Computed values

formula	symmetry	system	experiment	functional	remark	result
monoclinic intermetallic IrCo₂AgAl₄	C2, monoclinic	-	-	DFT-r2SCAN	doubtful: it includes the strain energy of another functional's geometry	ΔE_f -0.47 eV per atom
rhombohedral LaFeO3	R-3c	+2% uniaxial strain along [11-20], other dimensions held	-	DFT-HSE06	doubtful: the cells may differ in a second way, such as a distortion that only some of them made, so their differences needn't come from the stated change	calculated band gap E_g 1.92 eV
SnGe11	C222	-1.5% biaxial strain in the (010) plane	-	rVV10	-	density of states N(E) averaged over approximately E_F ± 0.4 eV 0.051 states/eV per atom
orthorhombic Mg₃Hg₂Se₂Te₃	Imm2, orthorhombic	-	-	DFT-r2SCAN	-	θ_D from the mean sound velocity 171.4 K
tetragonal Mg₂ZrNi₄Ge (magnesium zirconium nickel germanide)	P4/mmm, tetragonal	-	-	DFT-HSE06	-	lowest zone-center optical phonon frequency (negative if imaginary) 46.33 cm^-1
monoclinic intermetallic Pd₄Ag₅	C2/m, monoclinic	+1.5% (001) biaxial strain, out-of-plane dimension fixed	-	DFT-r2SCAN	-	mean distance to the closest neighbouring atom 2.825 angstrom; shortest Ag–neighbor distance in the first coordination shell 2.804 angstrom; longest Ag bond length in the first coordination shell 2.900 angstrom
Pb2Mn2STe3	C2/m	-	-	SOGGA	not the ground state	magnetic moment per atom 1.25 μ_B/atom
tetragonal intermetallic CoRh₄Ni₂Cu	P4mm, tetragonal	-	-	DFT-r2SCAN	doubtful	ΔE_f 0.05 eV per atom
orthorhombic Lu₃SiN	Cmcm, orthorhombic	lattice fixed to that of Y₃SiN	-	DFT-PBEsol	-	density of states N(E) averaged over approximately E_F ± 0.2 eV 0.747 states/eV per atom
trigonal BaNbSb₂O₈	P3̄m1, trigonal	-	-	LAK	-	density of states N(E) averaged over approximately E_F ± 0.4 eV 0.190 states/eV per atom
FeSn2	I4/mcm	-2.4% biaxial strain in the (001) plane	unstrained FeSn2 (I4/mcm): volume 18.92 Å³/atom (295 K, diffraction)	DFT-PBEsol	-	atomic volume 17.5 Å³ per atom
Hf2TaSi2Ge	Cmmm	-	-	DFT-PBEsol	-	lowest zone-center optical phonon frequency (negative if imaginary) 27.72 cm^-1